First-principles data

Within DFT-PBEsol, AlCu [P4/mmm] (+2% biaxial strain in the (110) plane, other dimensions held) (remark: without LO-TO splitting) is found to have a highest zone-center phonon of 259 cm-1. ordered Si₀.₅Sn₀.₅ [C2/c, no. 15] (-1% equibiaxial strain in (001)) was studied in GFN1-xTB (tight binding) (remark: without LO-TO splitting), where its highest zone-center phonon equals 526 cm-1. Within MS2, rock-salt PbTe [Fm-3m, no. 225] (remark: without LO-TO splitting) is found to have a highest zone-center phonon of 48 cm-1. Experiment gives it a highest zone-centre phonon of 18 cm⁻¹ (rock salt, 5 K, optical spectroscopy). hexagonal MgB₂ was studied in DFT-PBE (remark: without LO-TO splitting), where its highest zone-center phonon equals 689 cm-1. cubic RbCaCl₃ was studied in DFT (LDA) (remark: without LO-TO splitting), where its highest zone-center phonon equals 317 cm-1. Sr₂IrO₂S₂ [Imm2, no. 44] was studied in MACE-MPA-0 (machine-learned potential) (remark: without LO-TO splitting), where its highest zone-center phonon equals 578 cm-1. Within MACE-MPA-0 (machine-learned potential), Sc₂Ga₂AlN₅ [R3m, no. 160] (remark: without LO-TO splitting) is found to have a highest zone-center phonon of 684 cm-1. Within DFT-r2SCAN, Zr2Fe [I4/mcm] (+0.5% uniaxial strain along [100]) (remark: without LO-TO splitting) is found to have a highest zone-center phonon of 252 cm-1. LuNaSSe [I4₁md, no. 109] (uniaxially strained by +0.5% along [110]) was studied in DFT-PBE (remark: without LO-TO splitting), where its highest zone-center phonon equals 253 cm-1. zinc-blende CuBr (uniaxially strained by +0.8% along [110]) was studied in BLYP (remark: without LO-TO splitting), where its highest zone-center phonon equals 106 cm-1. When unstrained CuBr (F-43m) is measured, the highest zone-centre phonon is 138 cm⁻¹ (single crystal, 80 K, Raman). cubic BaZrO3 [Pm-3m] (-1.5% biaxial strain in the (001) plane) was studied in DFT-PBE (remark: without LO-TO splitting), where its highest zone-center phonon equals 516 cm-1. As measured, unstrained BaZrO3 (cubic perovskite, Pm-3m) has a highest zone-centre phonon of 516 cm⁻¹ (single crystal, infrared reflectivity with Kramers-Kronig analysis). VMn₂ [P6₃/mmc, no. 194] was studied in SevenNet-l3i5 (machine-learned potential) (remark: without LO-TO splitting), where its highest zone-center phonon equals 417 cm-1.